{"formula": "ordered Si0.5Ge0.25Sn0.25", "sg": "I212121", "xc": "HSE12+SOC", "theoretical largest energy gap near the Fermi level [eV]": 0.924, "theoretical occupied-unoccupied gap [eV]": 0.924}
{"formula": "Be2BO3F", "sg": "R-3c", "case": "Sn substituting for B, sublattice concentration 1/6", "xc": "GW (G0W0 from r2SCAN)", "theoretical largest energy gap near the Fermi level [eV]": 3.606, "theoretical occupied-unoccupied gap [eV]": 3.573}
{"formula": "pyrite-type SiN2", "case": "Ru substituting for Si, 12.5% Ru substitution", "xc": "HSE12", "theoretical largest energy gap near the Fermi level [eV]": 2.963, "theoretical occupied-unoccupied gap [eV]": 2.030, "net spin magnetization integrated over the cell [μB]": 2, "largest on-site spin moment [μB]": 1.634}
{"formula": "GaNbO4", "sg": "I41md", "case": "neutral Nb-on-Ga antisite defect, cell size N_atoms = 36", "xc": "GW (G0W0 from r2SCAN)", "theoretical largest energy gap near the Fermi level [eV]": 1.926, "theoretical occupied-unoccupied gap [eV]": 1.293}
{"formula": "ordered In2S1.5Se1.5", "sg": "Cm", "case": "neutral missing In atom (site 4 of 4), cell size N_atoms = 30", "xc": "HSEsol", "theoretical largest energy gap near the Fermi level [eV]": 1.059, "theoretical occupied-unoccupied gap [eV]": 1.059, "net spin magnetization integrated over the cell [μB]": 1, "largest on-site spin moment [μB]": 0.365}
{"formula": "YSc2InN4", "sg": "P2/m", "case": "neutral In-on-Y antisite defect, cell size N_atoms = 32", "xc": "rev-vdW-DF2", "theoretical largest energy gap near the Fermi level [eV]": 0.944, "theoretical occupied-unoccupied gap [eV]": 0.944}
{"formula": "CaFeOSe", "sg": "P21", "xc": "EV93", "theoretical largest energy gap near the Fermi level [eV]": 0.934, "theoretical occupied-unoccupied gap [eV]": 0.934, "measured": "CaFeOSe (Pnma): optical gap 1.83 eV (taking the gap as indirect, at room temperature, by optical absorption, on a single crystal)"}
{"formula": "KNbP2O8", "sg": "C2/c", "case": "Ge substituting for P, sublattice concentration 1/8", "xc": "optPBE-vdW", "remark": "doubtful", "theoretical largest energy gap near the Fermi level [eV]": 2.154}
{"formula": "Li2UMo2O10", "sg": "P-1", "case": "F substituting for O (site 4 of 5), 10% F substitution", "xc": "hybrid DFT (HSE06)", "theoretical largest energy gap near the Fermi level [eV]": 2.391, "theoretical occupied-unoccupied gap [eV]": 1.728, "net spin magnetization integrated over the cell [μB]": 1, "largest on-site spin moment [μB]": 0.395}
{"formula": "In2Ga4AlAs7", "sg": "R3m", "case": "neutral Al-on-Ga antisite defect (site 1 of 4), cell size N_atoms = 56", "xc": "r2SCAN+D4+SOC", "theoretical largest energy gap near the Fermi level [eV]": 0.256, "theoretical occupied-unoccupied gap [eV]": 0.256}
{"formula": "ordered WS0.25Te1.75", "sg": "P1", "case": "Mo substituting for W (site 1 of 4), sublattice concentration 1/8", "xc": "hybrid DFT (HSE06)", "theoretical largest energy gap near the Fermi level [eV]": 0.994, "theoretical occupied-unoccupied gap [eV]": 0.994}
{"formula": "RbBrCl2", "sg": "R-3m", "case": "neutral Br-on-Cl antisite defect, cell size N_atoms = 48", "xc": "AM05", "theoretical largest energy gap near the Fermi level [eV]": 2.231, "theoretical occupied-unoccupied gap [eV]": 2.231}
{"formula": "Bi2FeAlO6", "sg": "R-3", "case": "Cd substituting for Fe, 1 in 4", "xc": "PBE0", "remark": "not the ground state", "theoretical largest energy gap near the Fermi level [eV]": 2.878, "theoretical occupied-unoccupied gap [eV]": 0.000, "net spin magnetization integrated over the cell [μB]": 14, "largest on-site spin moment [μB]": 4.106}
{"formula": "Li4Sr3Ge2N6", "sg": "C2/m", "case": "C substituting for N (5-fold site), sublattice concentration 1/18", "xc": "hybrid DFT (HSE06)", "theoretical largest energy gap near the Fermi level [eV]": 1.661, "theoretical occupied-unoccupied gap [eV]": 1.538, "net spin magnetization integrated over the cell [μB]": 1, "largest on-site spin moment [μB]": 0.470}
{"formula": "ScO2", "sg": "C2/m", "case": "Lu substituting for Sc, sublattice concentration 1/8", "xc": "DD-r2SCANH", "theoretical largest energy gap near the Fermi level [eV]": 6.161, "theoretical occupied-unoccupied gap [eV]": 6.161}
{"formula": "Mg2CdZnSe4", "sg": "I-42m", "xc": "hybrid DFT (HSE06)", "theoretical largest energy gap near the Fermi level [eV]": 2.677, "theoretical occupied-unoccupied gap [eV]": 2.677}
{"formula": "Mg3BN3", "sg": "P63/mmc", "xc": "hybrid DFT (HSE06)", "theoretical largest energy gap near the Fermi level [eV]": 2.474, "theoretical occupied-unoccupied gap [eV]": 2.474}
{"formula": "BeInAlSe4", "sg": "I-4", "case": "neutral missing Be atom, cell size N_atoms = 56", "xc": "hybrid DFT (HSE06)", "theoretical largest energy gap near the Fermi level [eV]": 1.517, "theoretical occupied-unoccupied gap [eV]": 1.517}
{"formula": "Pb3SeTe2", "sg": "Immm", "case": "Cl substituting for Te, 10% Cl substitution", "xc": "DFT (r2SCAN)", "remark": "doubtful: the k-mesh, or the interpolation on it, may be too coarse", "theoretical largest energy gap near the Fermi level [eV]": 0.856}
{"formula": "chalcopyrite AgAlS2", "sg": "I-42d", "case": "Ni substituting for Ag, sublattice concentration 1/8", "xc": "hybrid DFT (HSE06)", "theoretical largest energy gap near the Fermi level [eV]": 2.552, "theoretical occupied-unoccupied gap [eV]": 2.552, "net spin magnetization integrated over the cell [μB]": 1, "largest on-site spin moment [μB]": 0.936, "measured": "undoped AgAlS2 (chalcopyrite, I-42d): band gap 3.13 eV"}
{"formula": "MgGa2SnO6", "sg": "R3", "case": "neutral Mg vacancy, 40-atom cell", "xc": "r2SCAN50", "theoretical largest energy gap near the Fermi level [eV]": 3.073, "theoretical occupied-unoccupied gap [eV]": 1.999, "net spin magnetization integrated over the cell [μB]": 2, "largest on-site spin moment [μB]": 0.361}
{"formula": "Zn7SSe6", "sg": "Imm2", "xc": "hybrid DFT (HSE06)", "theoretical largest energy gap near the Fermi level [eV]": 2.484, "theoretical occupied-unoccupied gap [eV]": 2.484}
{"formula": "RbLiCrO4", "sg": "P31c", "xc": "DD-RSH-CAM", "theoretical largest energy gap near the Fermi level [eV]": 7.054, "theoretical occupied-unoccupied gap [eV]": 7.054}
{"formula": "cubic perovskite SrSiO3", "case": "Re substituting for Si, sublattice concentration 1/8", "xc": "hybrid DFT (HSE06)", "theoretical largest energy gap near the Fermi level [eV]": 3.156, "theoretical occupied-unoccupied gap [eV]": 3.156, "net spin magnetization integrated over the cell [μB]": 3, "largest on-site spin moment [μB]": 2.416}